Computed values

InS (R3m) by HSE06@PBE -> computed direct band gap 1.352 eV; vs lab value: InS (orthorhombic, Pnnm): smallest direct gap = 2.58 eV (single crystal, 10 K, optical absorption)
ordered Sc<sub>0.5</sub>In<sub>0.5</sub>N (R-3m, #166) by optB88-vdW -> harmonic mean of the directional hole effective masses 0.430 m0
Si (C2/m, #12) by GFN1-xTB (tight binding) -> S-wave velocity of the polycrystalline material 4.413 km s⁻¹, Debye temperature derived from elastic moduli 515.1 K; vs lab value: Si (Fd-3m): transverse speed of sound = 5.84 km/s (approximate, anisotropic), Debye temperature = 647 K (calorimetric, low-temperature limit, T to 0 K)
ordered Ta<sub>0.25</sub>Nb<sub>0.75</sub>Co<sub>2</sub> (R3m, #160), +2% biaxial strain in the (0001) plane by PET-OMat-S (machine-learned potential) -> E<sub>strain</sub> 12.19 meV/atom, average in-plane stress (tensile positive) 7.493 GPa
H<sub>4</sub>Li<sub>4</sub>V (I4/m, #87) by GGA-PBEsol (remark: not the ground state) -> lattice parameter along the a axis 6.439 Å, calculated density 1.660 g/cm³, mean distance to the closest neighbouring atom 1.907 Å
SbB7N8 (Amm2) by GFN1-xTB (tight binding) -> density of states N(E) averaged over approximately E<sub>F</sub> ± 0.4 eV 0.230 states/eV per atom
MnP-type FeP (Pnma) by GGA-PBEsol -> highest spin moment of any atom 0.695 μ_B; vs lab value: ordered moment = 0.46 μB (MnP-type orthorhombic, helimagnetic, for Fe, neutron diffraction)
PbSiS3 (R3c), -1% uniaxial strain along [0001] by HSE -> computed direct band gap 2.073 eV
KNO<sub>2</sub> (Imm2, #44) by GW (G0W0 from PBE) -> computed E<sub>g</sub> 6.83 eV
Fe<sub>3</sub>MgSe<sub>4</sub> (P-4m2, #115), spins ferromagnetic by rev-vdW-DF2 -> density of states N(E) averaged over approximately E<sub>F</sub> ± 0.4 eV 0.887 states/eV per atom, near-E<sub>F</sub> spin polarization -34.64 %, highest spin moment of any atom 3.079 μ_B
Co<sub>3</sub>Fe (P4/mmm, #123) by GGA-PBEsol -> density of states N(E) averaged over approximately E<sub>F</sub> ± 0.2 eV 1.065 states/eV per atom, average electron speed at the Fermi level 3.265 10⁵ m/s, near-E<sub>F</sub> spin polarization -58.45 %, highest spin moment of any atom 2.422 μ_B
Ti2SiGe (P-6m2), -0.8% biaxial strain in the (0001) plane by optB88-vdW -> average electron speed at the Fermi level 3.125 10⁵ m/s, average in-plane stress (tensile positive) -0.905 GPa
alpha-NaOH (Cmcm) by GW (G0W0 from PBE) -> computed direct band gap 5.722 eV
ordered Ge<sub>0.5</sub>Sn<sub>0.5</sub>Se<sub>2</sub>, free-standing 2D crystal, on the lattice of ZrSnSe4 by r²SCAN -> ionization energy 6.14 eV
ZrSn2S6, sheet, -1% biaxial strain in its plane by PET-MAD-S 1.6+D3(BJ) (machine-learned potential) -> E<sub>strain</sub> 2.242 meV/atom, mean in-plane 2D stress (positive = tensile) -0.937 N/m
MnP-type GeNi, +3% shear strain between [100] and [010] by GGA-PBEsol -> computed E<sub>g</sub> 0.00 eV
CdS<sub>3</sub>Se<sub>3</sub>Zn<sub>5</sub> (Cm, #8), -1.5% biaxial strain in the (001) plane by mBJ -> computed direct band gap 2.947 eV
kesterite-type Cu<sub>2</sub>S<sub>4</sub>SnZn, -2.4% biaxial strain in the (001) plane by r²SCAN -> cell volume per atom 19.4 Å³ per atom; vs lab value: unstrained Cu2S4SnZn (I-4): volume = 20.02 Å³/atom (293 K, diffraction)
HfO<sub>6</sub>Si<sub>2</sub> (C2, #5), +1.6% biaxial strain in the (001) plane by HSE06@PBE -> computed direct band gap 6.935 eV
CaS<sub>3</sub>V (P4mm, #99), spins alternating (001) planes by GGA-PBE (remark: doubtful) -> energy difference E − E<sub>FM</sub> (reference initialized as FM) 18.06 meV per V atom
Ni<sub>4</sub>Ti<sub>3</sub> (R-3, #148) by DFT-LDA (remark: doubtful: it includes the strain energy of another functional's geometry) -> E<sub>form</sub> -0.41 eV per atom
Al2AsSb (P-4m2), +1% uniaxial strain along [110] by PET-MAD-S 1.6 (machine-learned potential) (remark: without LO-TO splitting) -> highest Γ-point phonon frequency 356 1/cm
GaN<sub>4</sub>Sc<sub>2</sub>Y (I4/mmm, #139) by GGA-PBE -> lowest zone-centre optic mode frequency (negative when imaginary) -197.6 1/cm
Br<sub>3</sub>Mg<sub>2</sub>PPb (P4/mmm, #123) by DFT-LDA -> cell volume per atom 25.3 Å³ per atom
Cu<sub>2</sub>HgSiTe<sub>4</sub> (Fmm2, #42) by GGA-PBEsol -> cell volume per atom 27.4 Å³ per atom
GeO<sub>4</sub>Ti (P-42<sub>1</sub>m, #113), on the lattice of SnGeO4 by r²SCAN -> harmonic mean of the directional hole effective masses 1.728 m0
AsIn<sub>3</sub>PSb (Imm2, #44) by PET-MAD-S 1.6+D3(BJ) (machine-learned potential) -> E<sub>form</sub> -0.28 eV per atom
ZrNbN2 (P4/mmm), +2% uniaxial strain along [001] by PET-OMat-S (machine-learned potential) -> E<sub>strain</sub> 6.561 meV/atom, applied uniaxial stress (σ > 0 for tension) 8.681 GPa
FeB-type HfSi, +3% shear strain between [010] and [100] by DFT-LDA -> mean distance to the closest neighbouring atom 2.528 Å, min. Si–1NN distance 2.424 Å, d<sub>max</sub> from Si to its first coordination shell 2.851 Å
ordered MoHf<sub>0.5</sub>Ti<sub>0.5</sub>O<sub>4</sub> (Immm, #71) by GGA-PBEsol -> E<sub>form</sub> -2.57 eV per atom
NbO<sub>6</sub>Sr<sub>2</sub>Ti (P4/mmm, #123) by LDA+U -> density of states N(E) averaged over approximately E<sub>F</sub> ± 0.2 eV 0.195 states/eV per atom
SeTeW (P6<sub>3</sub>mc, #186) by optB88-vdW -> cell volume per atom 23.6 Å³ per atom